Simulation summary

crystal, space group, functional, result, experiment
AgPSe, Pnma, SOGGA, calculated band gap 0.00 eV, -
gallium arsenate, "I-4, no. 82", PET-OMat-S (machine-learned potential), volume 17.0 Å³ per atom, "GaAsO4 (P3121): volume = 13.63 Å³/atom (293 K, diffraction)"